Calculated properties

rock salt NaBr, (001)-plane biaxial strain: +2.4% by r2SCAN+rVV10 => atomic volume 26.3 Å^3/atom [lab value: unstrained NaBr (Fm-3m): volume 26.65 Å³/atom (305 K, diffraction)]
tetragonal PbTiBa₂O₆ (P4/mmm, no. 123) by SevenNet-l3i5 (machine-learned potential) => elastic constant C44 73.16 GPa
monoclinic Sn₂Ge₃Pb₃ (Pm, no. 6) by SevenNet-0 (machine-learned potential) => incompressibility 37 GPa
rhombohedral LiNa₄KSb₂ (R-3m, no. 166) by r2SCAN meta-GGA (remark: doubtful: it includes the strain energy of another functional's geometry) => formation energy -0.55 eV/atom